{"formula": "Ba2IrO4", "sg": "I4/mmm", "xc": "r2SCAN meta-GGA", "average DOS within approximately ±0.4 eV of the Fermi level [states/eV per atom]": 0.429}
{"formula": "CuZnSSe", "sg": "No. 156", "case": "(11-20) surface plane, 3.8 Å thin film", "xc": "DFT (PBE)", "γ_surf [J m-2]": 0.32}
{"formula": "BaCo2As2", "sg": "I4/mmm", "case": "(101) surface, 3.7 Å film", "xc": "r2SCAN+rVV10", "remark": "doubtful", "vacuum work function [eV]": 4.05}
{"formula": "KNi2Se2", "sg": "No. 139", "case": "(1 0 0) surface plane, 3.9 Å thin film", "xc": "BLYP", "vacuum work function [eV]": 3.95}
{"formula": "YLuO3", "sg": "No. 156", "case": "(11-20) surface plane, 3.6 Å thin film", "xc": "revPBE", "remark": "doubtful: it includes the strain energy of another functional's geometry", "γ_surf [J m-2]": 1.12}
{"formula": "ordered In0.5Ga0.5S", "case": "V_{S}^{0} defect (next to 3 In) in a sheet, 36 atoms per supercell, pure elements as reference", "xc": "r2SCAN+D4", "remark": "doubtful: it includes the strain energy of another functional's geometry", "defect formation energy [eV]": 2.20}
{"formula": "D023 zirconium trialuminide", "case": "V_{Zr}^{0} defect, 40-atom host supercell", "xc": "DFT-LDA", "average DOS within approximately ±0.4 eV of the Fermi level [states/eV per atom]": 0.296}
{"formula": "Ta4WC5", "sg": "No. 87", "xc": "PET-OMAD-S (machine-learned potential)", "formation energy per atom [eV atom⁻¹]": -0.51}
{"formula": "Hf2Se3Te", "sg": "P3m1", "xc": "vdW-DF2", "average DOS within approximately ±0.4 eV of the Fermi level [states/eV per atom]": 0.160}
{"formula": "ordered Hg0.5Cd0.5Se", "sg": "No. 156", "case": "(11-20) surface plane, 6.6 Å thin film", "xc": "HSEsol", "valence band maximum below the vacuum level [eV]": 6.33}
{"formula": "Hf2GaSi", "sg": "Pmn21", "case": "(100) surface, 7.4 Å film", "xc": "DFT (PBEsol)", "average nearest-neighbor distance ⟨dNN⟩ [Å]": 2.585, "separation of the film's two opposite outermost atomic planes [Å]": 6.044}
{"formula": "cubic indium(III) nitride", "case": "(1 1 0) surface plane, 8.8 Å thin film", "xc": "HSE06 hybrid DFT", "theoretical band gap Eg [eV]": 1.19, "measured": "bulk InN (zincblende, F-43m): band gap = 0.61 eV (direct)"}
{"formula": "ZnSnO3", "sg": "C2/m", "case": "(100) surface, 18.9 Å film", "xc": "HSE06@PBE", "theoretical direct band gap [eV]": 2.296, "measured": "bulk ZnSnO3 (R-3): optical gap = 3.7 eV (at an unstated temperature, by optical absorption)"}
{"formula": "AlSb", "sg": "F-43m", "case": "(110) surface, 6.5 Å film", "xc": "WC", "vacuum work function [eV]": 4.98, "measured": "work function = 4.86 eV (single crystal, (110) face, 300 K)"}
{"formula": "BiSbTe3", "case": "sheet", "xc": "revPBE+D3(BJ)", "valence band maximum below the vacuum level [eV]": 4.95}
{"formula": "SiC (carborundum)", "sg": "No. 160", "case": "Si_{C}^{0} defect, +2% biaxial strain in the (111) plane, 54-atom supercell", "xc": "DFT (PBEsol)", "average outward displacement of the defect's nearest neighbors [Å]": 0.255, "maximum atomic displacement in the host lattice [Å]": 0.270}